First-principles data

LAK predicts that LaRh5 in P6/mmm (lattice parameters set to LaCo5 values) has a density of states within about 0.2 eV of the Fermi level of 0.802 states/eV per atom.
MACE-MPA-0 (machine-learned potential) predicts that RhCo3 in Pmm2 has a lowest optical phonon at the zone centre (negative if imaginary) of 115.2 cm⁻¹.
MACE-MPA-0 (machine-learned potential) gives 27R-carborundum (+2% uniaxial strain parallel to [1-100]) a volume of 11 Å³ per atom. Experimentally, unstrained SiC (27-layer polytype, R3m) has a volume of 10.34 Å³/atom (diffraction).
CHGNet 0.3.0 (machine-learned potential) predicts that purple plague (AuAl2) in Fm-3m (lattice parameters set to AuGa2 values) has a longitudinal speed of sound in a polycrystal of 3.311 km/s, a transverse speed of sound in a polycrystal of 0.846 km/s and an elastic Debye temperature of 106.0 K. When unstrained AuAl2 (CaF2 type, Fm-3m) is measured, the Debye temperature is 297 K (calorimetric, from 1.4-4.2 K heat capacity, low-temperature calorimetry).
PET-MAD-S 1.6+D3(BJ) (machine-learned potential) predicts that W2Se3Te in P-3m1 has a formation energy of -0.5 eV per atom.
LDA gives CuInSSe in I212121 (-1.5% (001) biaxial strain) a volume of 22 Å³ per atom.
MACE-MPA-0 (machine-learned potential) gives niobium(IV) oxide (NbO2) in I41/amd a volume of 13 Å³ per atom. In experiments on NbO2 (I41/a), the volume is 11.71 Å³/atom (diffraction).
HSE06@PBE gives CsF6GeNa in F-43m a computed band gap of 8.2 eV.
PBE gives Ge2S5SiSr in Cm a mean distance from the Sr site to its 6 nearest neighbours of 2.974 Å.
PBEsol predicts that FeSi-type cobalt monosilicide (lattice parameters set to CoGe values) has a shear modulus (Hill average) of 79.10 GPa, a Young's modulus (Hill average) of 191.1 GPa, an elastic constant C11 of 192.9 GPa, an elastic constant C12 of 67.32 GPa, an elastic constant C44 of 92.33 GPa and a Poisson's ratio (Hill average) of 0.208. In experiments on unstrained CoSi (P213), the C11 is 345.3 GPa (single crystal, 300 K), the C12 is 133.2 GPa (single crystal, 6.5 K, sound velocities) and the C44 is 115.9 GPa (single crystal, 300 K).
r2SCAN+rVV10 predicts that AlGaN2 in P3m1 (-1% biaxial strain in the (11-20) plane) has a lowest optical phonon at the zone centre (negative if imaginary) of 189.1 cm⁻¹.
PBEsol gives CoFe2Ru in P4/mmm (remark: without LO-TO splitting) a highest zone-center phonon of 259 cm⁻¹.
PET-OMat-S (machine-learned potential) predicts that AlGaInSb3 in P3m1 has a volume of 32 Å³ per atom.
r2SCAN predicts that Ge3Ni5Pt3Si5 in Pm has a density of states within about 0.4 eV of the Fermi level of 0.284 states/eV per atom.
optB86b-vdW predicts that rock-salt yttrium monoantimonide has a Poisson's ratio (Hill average) of 0.257, a longitudinal speed of sound in a polycrystal of 4.349 km/s, a transverse speed of sound in a polycrystal of 2.489 km/s and an elastic Debye temperature of 267.3 K.
PET-OMat-S (machine-learned potential) gives CoFeSi in P-3m1 a volume of 11 Å³ per atom.
AM05 gives Hg3S3Se2TeZn3 in P31m a volume of 25 Å³ per atom.
PBE+D3(BJ) gives BiIn2Sb in P4mm (+2.25% biaxial strain parallel to (001), zero out-of-plane strain) a mean distance to the nearest neighbour of 3.096 Å, a shortest distance from Sb to its first shell of neighbours of 3.056 Å and a longest distance from Sb to its first shell of neighbours of 3.078 Å.
PBEsol gives BiLi in P4/mmm (+1.6% uniaxial strain parallel to [100]) (remark: doubtful: the k-mesh, or the interpolation on it, may be too coarse) a lattice constant c of 4.160 Å, a density of 7.783 g/cm³, a mean distance to the nearest neighbour of 3.141 Å and a shortest distance from Li to its first shell of neighbours of 3.141 Å. When unstrained BiLi (tetragonal, P4/mmm) is measured, the density is 7.43 g/cm³ (X-ray). When unstrained BiLi (α, tetragonal, P4/mmm) is measured, a = 3.361, c = 4.247 Å.
PBE predicts that Li2O6TiW in R3 has a volume of 10 Å³ per atom.
MACE-MPA-0 (machine-learned potential) gives yttrium orthoniobate (YNbO4) in P-4m2 (pressurized to 6 GPa) a volume of 11 Å³ per atom. In experiments on YNbO4 (C2/c) at ambient pressure, the volume is 12.36 Å³/atom (diffraction).
PBE gives B4C4HgMg in P2/m a mean distance from the Hg site to its 14 nearest neighbours of 3.456 Å.
HSE06@PBE gives Al2GaP3 in Imm2 a computed smallest direct gap of 2.627 eV.
r2SCAN gives CCr3N3Ta in P3m1 (+1.6% uniaxial strain parallel to [0001]) (remark: without LO-TO splitting) a highest zone-center phonon of 728 cm⁻¹.